Calculated properties

According to PBEsol, CaIn<sub>2</sub>Sb (P4/mmm, #123) (at 3 GPa) has a volume per atom of 24.3 Å³ per atom.

According to SevenNet-l3i5 (machine-learned potential), ZrTaNbSb (I4/mmm, #139) has a volume per atom of 20.2 Å³ per atom.

In the lab, SrS (Fm-3m) at ambient pressure shows a volume of 27.26 Å³/atom (diffraction). According to PBEsol, SrS (Pm-3m, #221) (at 4.5 GPa) has a volume per atom of 21.9 Å³ per atom.

According to PBEsol, SrIrRhO<sub>6</sub> (P-31m, #162) (remark: doubtful) has a volume per atom of 13.6 Å³ per atom.

At the TM level, SrMgAg<sub>2</sub>In<sub>2</sub> (P-3m1, #164) (+1% biaxial strain in the (0001) plane) shows a volume per atom of 24.4 Å³ per atom.

As measured, GaNbO4 (C2) has a volume of 12.59 Å³/atom (diffraction). According to r2SCAN, GaNbO<sub>4</sub> (Cmmm, #65) has a volume per atom of 10.9 Å³ per atom.

At the LDA level, RbKNaP (P6<sub>3</sub>mc, #186) shows a volume per atom of 29.6 Å³ per atom.

At the BEEF-vdW level, BaRu<sub>2</sub>Ge<sub>2</sub> (Fddd, #70) (at 3 GPa) shows a volume per atom of 21.5 Å³ per atom.

Measurements on SrIn2O4 (Pnma) find a volume of 13.10 Å³/atom (diffraction). According to MACE-MPA-0+D3(BJ) (machine-learned potential), SrIn<sub>2</sub>O<sub>4</sub> (I4/mmm, #139) has a volume per atom of 14.0 Å³ per atom.

At the PBEsol level, Ti<sub>2</sub>CrIr<sub>2</sub>CuGa<sub>2</sub> (P-4m2, #115) shows a volume per atom of 13.6 Å³ per atom.

According to SevenNet-0 (machine-learned potential), Sr<sub>2</sub>HgPAs (Cmc2<sub>1</sub>, #36) (remark: doubtful: it relaxed to a cell whose proportions differ from the given one's by over 8%) has a volume per atom of 29.0 Å³ per atom.

As measured, Cs2NaInF6 (Fm-3m) has a volume of 17.65 Å³/atom (diffraction). According to MACE-MPA-0 (machine-learned potential), Cs<sub>2</sub>NaInF<sub>6</sub> double perovskite has a volume per atom of 18.6 Å³ per atom.

According to r2SCAN, Sc<sub>2</sub>ZrTiCo<sub>4</sub> (P4/mmm, #123) (remark: doubtful) has a volume per atom of 15.2 Å³ per atom.

At the revTPSS level, RbNiO<sub>6</sub>I (P312, #149) (at 1.5 GPa) shows a volume per atom of 15.2 Å³ per atom.

According to PET-OMat-S (machine-learned potential), Sr<sub>2</sub>AuCuP<sub>2</sub> (P-6m2, #187) has a volume per atom of 22.4 Å³ per atom.

According to HSEsol, ZnHgSSe (P3m1, #156) has a volume per atom of 23.7 Å³ per atom.

At the CHGNet 0.3.0 (machine-learned potential) level, Rh<sub>3</sub>NiAl<sub>6</sub> (Amm2, #38) (at 4 GPa) shows a volume per atom of 13.4 Å³ per atom.

At the MS2 level, BaTiSe<sub>3</sub> (P3m1, #156) shows a volume per atom of 26.8 Å³ per atom.

According to PBEsol, V<sub>2</sub>MoGe<sub>2</sub> (P4/mbm, #127) has a volume per atom of 14.2 Å³ per atom.

According to PBEsol, HfZrTi<sub>2</sub>Si<sub>8</sub> (Pm, #6) has a volume per atom of 15.1 Å³ per atom.

As measured, unstrained Ni (Fm-3m) has a volume of 10.94 Å³/atom (diffraction). According to TPSS, Ni (+1.5% uniaxial strain along [111]) has a volume per atom of 10.6 Å³ per atom.

At the Stillinger-Weber (force field) level, HgCdSTe (R3m) shows a volume per atom of 29.1 Å³ per atom.

According to MS-B86bl, TiW<sub>4</sub>Si<sub>3</sub>C<sub>8</sub> (P3m1, #156) has a volume per atom of 12.0 Å³ per atom.

According to r2SCAN, Ta<sub>2</sub>Nb<sub>2</sub>VN<sub>5</sub> (P-6m2, #187) (+1.5% biaxial strain in the (0001) plane) has a volume per atom of 10.7 Å³ per atom.